LaOBr (P4/nmm, tetragonal) was studied in GW (G₀W₀@r2SCAN), where its calculated Eg equals 6.9 eV. Measurements on it find a band gap of 5.35 eV (powder, diffuse reflectance). Within DFT-HSE06, ZnRuBa2O6 (Fm-3m, cubic) (remark: not the ground state) is found to have a formation enthalpy of -1.8 eV per atom.